First-principles data

At the r2SCAN level, Co4CuC4 [P-3m1] (remark: the magnetic order is undecided) shows a maximum local magnetic moment of 1.97 μB, a net magnetization of 0.94 T, a Fermi-level spin polarization magnitude of 54 % and an E(lowest non-FM order) − E(FM) of 0.0 meV per magnetic atom.
According to r2SCAN, Ir1 Ni1 O4 [Cmmm] has a maximum local magnetic moment of 1.47 μB, a net magnetization of 0.00 T, a Fermi-level spin polarization magnitude of 0.00 % and an E(lowest non-FM order) − E(FM) of -16 meV per magnetic atom.
At the r2SCAN level, C1 Ca1 V1 [Pnma] shows a maximum local magnetic moment of 1.19 μB, a net magnetization of 0.00 T, a Fermi-level spin polarization magnitude of 0.00 % and an E(lowest non-FM order) − E(FM) of -45 meV per magnetic atom.
According to r2SCAN, Cr2Cu5Ga3 [P21/m] has a maximum local magnetic moment of 3.24 μB, a net magnetization of 0.00 T, a Fermi-level spin polarization magnitude of 2 % and an E(lowest non-FM order) − E(FM) of -232 meV per magnetic atom.
According to r2SCAN+rVV10, As2 Ti5 [Cmmm] has a maximum local magnetic moment of 0.63 μB, a net magnetization of 0.00 T, a Fermi-level spin polarization magnitude of 0.00 % and an E(lowest non-FM order) − E(FM) of -21 meV per magnetic atom.
At the r2SCAN+rVV10 level, MgWMo2Se6 [Imm2] (remark: the magnetic order is undecided) shows a maximum local magnetic moment of 0.39 μB, a net magnetization of 0.06 T and an E(lowest non-FM order) − E(FM) of 1 meV per magnetic atom.
At the r2SCAN level, O4 Ru1 Tb1 [P2_1/c] (remark: 4f moments left out) shows a maximum local magnetic moment of 1.37 μB, a net magnetization of 0.00 T and an E(lowest non-FM order) − E(FM) of -147 meV per magnetic atom.
At the r2SCAN+U level, Fe2O(PO4) [I41md] shows a maximum local magnetic moment of 3.79 μB, a net magnetization of 0.00 T and an E(lowest non-FM order) − E(FM) of -53 meV per magnetic atom. As measured, Fe2O(PO4) (Pnma) has an ordered moment of 4.22 μB (for Fe, the larger of two iron sites, at 12.1 K).
At the r2SCAN+rVV10 level, Ga1 O2 Sn1 [P-3] shows a maximum local magnetic moment of 0.13 μB, a net magnetization of 0.02 T and a Fermi-level spin polarization magnitude of 11 %.
At the r2SCAN level, NbMn4P5 [P-6m2] shows a maximum local magnetic moment of 3.19 μB, a net magnetization of 0.00 T, a Fermi-level spin polarization magnitude of 0.00 % and an E(lowest non-FM order) − E(FM) of -23 meV per magnetic atom.
At the r2SCAN level, NbFe2C2 [P-3m1] shows a maximum local magnetic moment of 1.98 μB, a net magnetization of 0.00 T, a Fermi-level spin polarization magnitude of 0.00 % and an E(lowest non-FM order) − E(FM) of -43 meV per magnetic atom.
At the r2SCAN level, N1 Se4 Sr1 V3 [Pmma] shows a maximum local magnetic moment of 1.56 μB, a net magnetization of 0.00 T and an E(lowest non-FM order) − E(FM) of -17 meV per magnetic atom.
According to r2SCAN+U, Ba8 Cu1 O24 W3 Y4 [I4/mmm] has a maximum local magnetic moment of 0.71 μB, a net magnetization of 0.00 T and an E(lowest non-FM order) − E(FM) of -8 meV per magnetic atom.
According to r2SCAN+U, La1 Lu1 O6 V2 [P2_1] has a maximum local magnetic moment of 1.49 μB, a net magnetization of 0.00 T and an E(lowest non-FM order) − E(FM) of -7 meV per magnetic atom.
At the r2SCAN level, Co4 Ge3 Mg3 [P2_1/m] (remark: the magnetic order is undecided) shows a maximum local magnetic moment of 1.86 μB, a net magnetization of 0.16 T and a Fermi-level spin polarization magnitude of 7 %.
According to r2SCAN, Na1 S6 V3 [P-1] has a maximum local magnetic moment of 1.27 μB, a net magnetization of 0.00 T and a Fermi-level spin polarization magnitude of 0.00 %.